Task: estimate the DSH result for MgVO3 in Cmcm (-3% biaxial strain in the (010) plane, other dimensions held).
Answer: calculated band gap 7.0 eV

Q: What does r2SCAN give for Zr5Sb4 in P63/mcm (-1% biaxial strain in the (11-20) plane)?
A: The calculated band gap is 0.0 eV.

Task: estimate the WC result for ZrSiS in P4/nmm.
Answer: calculated band gap 0.0 eV
Experiment gives it a band gap of 0 eV (tetragonal layered, metallic, no gap).

Task: estimate the r2SCAN+rVV10 result for MnSn2O2Cl2 in C2/m (spins up-up-down).
Answer: calculated band gap 1.8 eV

Q: What does HSE06 give for Pb4GeS5 in I4 (-2.4% biaxial strain in the (001) plane, other dimensions held)?
A: The calculated band gap is 0.9 eV.

Task: estimate the HSE06 result for Ti2Co3Ge in P63/mmc.
Answer: calculated band gap 0.0 eV

Task: estimate the WC result for CoIr3 in Pm-3m (-2.4% biaxial strain in the (001) plane).
Answer: calculated band gap 0.0 eV

Task: estimate the mBEEF result for Zr3SeTe5 in P3m1.
Answer: calculated band gap 0.0 eV

Q: What does PBEsol+SOC give for W4AuGeC2 in P-6m2?
A: The calculated band gap is 0.0 eV.

Q: What does HSE06 give for ordered Cd0.2Zn0.8S0.6Te0.4 in Imm2?
A: The calculated band gap is 1.6 eV.

Q: What does rev-vdW-DF2 give for ReCl4 in Cmmm?
A: The calculated band gap is 0.0 eV.

Task: estimate the PBEsol result for Nb2VPt in P42/mmc (spins ferromagnetic).
Answer: calculated band gap 0.0 eV

Task: estimate the HSE06 result for Rb2MnF5 in P4/mmm.
Answer: calculated band gap 3.0 eV

Q: What does PBE0 give for BiSeBr in P21/m (on the lattice of BiSeI)?
A: The calculated band gap is 2.6 eV.
As measured, unstrained BiSeBr (Pnma) has an optical gap of 1.5 eV (light polarised E parallel to c).

Task: estimate the HSE06 result for NiAuAgIn2 in P3m1.
Answer: calculated band gap 0.0 eV

Task: estimate the HSE06+D3 result for SiF4 in C2/c (+2% biaxial strain in the (001) plane).
Answer: calculated band gap 10.3 eV

Q: What does HSE06 give for MgCdZn4Se6 in P3m1?
A: The calculated band gap is 2.0 eV.

Task: estimate the HSE06 result for ThRhAs in F-43m (on the lattice of ThRhSb).
Answer: calculated band gap 0.8 eV

Q: What does HSE03 give for Fe2Co2Si in R-3m (on the lattice of Fe2Co2Al)?
A: The calculated band gap is 0.0 eV.

Q: What does HSE06+D3(BJ) give for 1T-SnSe2?
A: The calculated band gap is 1.1 eV.
In the lab, SnSe2 (P-3m1) shows a band gap of 1.05 eV (approximate value).

Task: estimate the HSE06 result for Sn2MnSe3S3 in Cm (+1% biaxial strain in the (001) plane).
Answer: calculated band gap 0.3 eV

Q: What does HSE06 give for Cu3Co4Ru in Cm?
A: The calculated band gap is 0.0 eV.

Task: estimate the HSE06 result for Y2MnZrS6 in R3 (spins parallel).
Answer: calculated band gap 2.3 eV

Q: What does revTPSS give for Pd5PbSb in P4/mmm?
A: The calculated band gap is 0.0 eV.

Task: estimate the HSE06 result for TaF4 in I4/mmm.
Answer: calculated band gap 0.0 eV

Task: estimate the HSE06 result for Hf3Zr2MnGaSb2 in Amm2 (spins alternating (100) planes).
Answer: calculated band gap 0.0 eV

Q: What does HSE06 give for In2Al5As6Sb in R3m (+0.75% uniaxial strain along [1-100])?
A: The calculated band gap is 0.3 eV.

Q: What does PBEsol give for PbHg4S3Te2 in I4/mmm?
A: The calculated band gap is 0.0 eV.

Task: estimate the HSE06 result for Rb2KYF6 in Fm-3m.
Answer: calculated band gap 8.1 eV

Q: What does r2SCAN give for Sc4P3S in Cmmm (+1.6% biaxial strain in the (100) plane)?
A: The calculated band gap is 0.0 eV.

Task: estimate the HSE06 result for C14H24N2NiO15P4 in C2/c.
Answer: calculated band gap 4.1 eV

Q: What does r2SCAN give for Rh5PtNi4 in P3m1 (-3.6% uniaxial strain along [0001])?
A: The calculated band gap is 0.0 eV.